When Mn6MoN8Re (F-43m) is calculated with DFT (r2SCAN), the average volume per atom is 12.1 Å3/atom. When CdFe4V2O12 (R3m) is calculated with hybrid DFT (HSE06), the calculated minimum direct band gap is 3.22 eV, the crystal density is 4.53 g/cm³ and the E_hull (compound itself excluded from the hull) is 64 meV atom⁻¹. When a (011)-oriented surface of C7HN (Pnma) is calculated with DFT (r2SCAN), the γ_surf is 0.06 J m⁻². When BaFe2GeSe6 (P4/ncc) is calculated with DFT (r2SCAN), the crystal density is 4.44 g/cm³, the E_hull (compound itself excluded from the hull) is 36 meV atom⁻¹ and the cohesion energy is 3.82 eV/atom. We ran r2SCAN+U+rVV10 on Cl4Fe2O (Pnnm) and found that its magnetic moment per atom is 0.00 μB per atom. We ran r2SCAN+rVV10 on a (010)-oriented surface of AlCdSbSe (Pmn21) and found that its ionisation energy is 4.94 eV. We ran DFT (r2SCAN) on AgCu2Sn (Pmmn) and found that its ΔEf is 0.08 eV/atom. We ran r2SCAN+U on O3ThV (Pnma) and found that its magnetic moment per atom is 0.00 μB per atom. We ran DFT (r2SCAN) on Ge5Pt3 (C2/m) and found that its crystal density is 10.93 g/cm³, its E_hull (compound itself excluded from the hull) is 44 meV atom⁻¹, its cohesion energy is 4.89 eV/atom and its electronic DOS g(EF) is 0.26 per eV per atom. We ran DFT (r2SCAN) on CuKTe (P63/mmc) and found that its ΔEf is -0.71 eV/atom. When Ga2O5Zr (C2/c) is calculated with DFT (r2SCAN), the magnetic moment per atom is 0.00 μB per atom. When the (201) surface of CdMnGeO4 (Pnma) is calculated with r2SCAN+U+rVV10, the γ_surf is 1.14 J m⁻². When Se6SnW2 (Pc) is calculated with r2SCAN+rVV10, the average volume per atom is 24.1 Å3/atom. When LaMo2O6 (Pc) is calculated with r2SCAN+U, the average volume per atom is 13.3 Å3/atom. We ran DFT (r2SCAN) on Co7Cr3Ga6 (P4/mmm) and found that its modulus of rigidity (G) is 99 GPa and its E-modulus is 248 GPa. When Ba6IrNi3O18Sc2 (P3m1) is calculated with r2SCAN+U, the magnetic moment per atom is 0.00 μB per atom. When CuO8Ru3 (Cmmm) is calculated with r2SCAN+U, the relative increase in magnetic moments upon 1% volume expansion is 2.05 %. We ran r2SCAN+rVV10 on CdHgS2 (I-42d) and found that its ΔEf is -0.49 eV/atom. When GeRh2Sn6 (P-3m1) is calculated with DFT (r2SCAN), the crystal density is 7.46 g/cm³, the E_hull (compound itself excluded from the hull) is 26 meV atom⁻¹, the cohesion energy is 4.06 eV/atom and the electronic DOS g(EF) is 0.27 per eV per atom. We ran DFT (r2SCAN) on MoO2Sc (P-1) and found that its average volume per atom is 12.2 Å3/atom. We ran DFT (r2SCAN) on CoAl2 (C2/c) (no spin) and found that its average volume per atom is 13.5 Å3/atom. We ran DFT (r2SCAN) on CuSi3 (C2/m) and found that its magnetic moment per atom is 0.00 μB per atom. We ran DFT (r2SCAN) on AgSiTa3 (Cm) and found that its average volume per atom is 16.8 Å3/atom. We ran r2SCAN (on a learned potential's structures, which DFT didn't relax again where its forces were small, with any size correction from that potential's own relaxations) on CuO5TaTi (P21) (ion: Cu, by: vacancy, directions: 1) and found that its Cu vacancy migration barrier along the lowest-energy path is 0.51 eV. When Ga3Br5 (I41/acd) is calculated with r2SCAN+rVV10, the average volume per atom is 30.1 Å3/atom. We ran r2SCAN+rVV10 on Mn3SSe2 (P63/mmc) and found that its average volume per atom is 18.5 Å3/atom. We ran DFT (r2SCAN) on the (103) surface of LiIn3 (Pnma) and found that its γ_surf is 0.52 J m⁻². When S4W (P4/mcc) is calculated with r2SCAN+rVV10, the average volume per atom is 18.1 Å3/atom. We ran r2SCAN+rVV10 on Bi5In2Ni3 (P2/m) and found that its average volume per atom is 24.9 Å3/atom. When CuBr (F-43m) is measured, the volume is 23.09 Å³/atom (diffraction). We ran DFT (r2SCAN) on γ-cuprous bromide (F-43m) and found that its average volume per atom is 22.6 Å3/atom. When Li2MoTe3 (Pc) is calculated with DFT (r2SCAN), the crystal density is 5.32 g/cm³, the E_hull (compound itself excluded from the hull) is 45 meV atom⁻¹ and the cohesion energy is 3.30 eV/atom. When Mg11Mn8Fe2Ge8VO40 (R-3m) is calculated with r2SCAN+U (remark: the magnetic order is undecided), the maximum magnetic moment on an individual atom is 4.19 μB, the magnetic polarization J is 0.17 T and the energy by which FM order is favored over the best competing order is -143 meV per magnetic atom.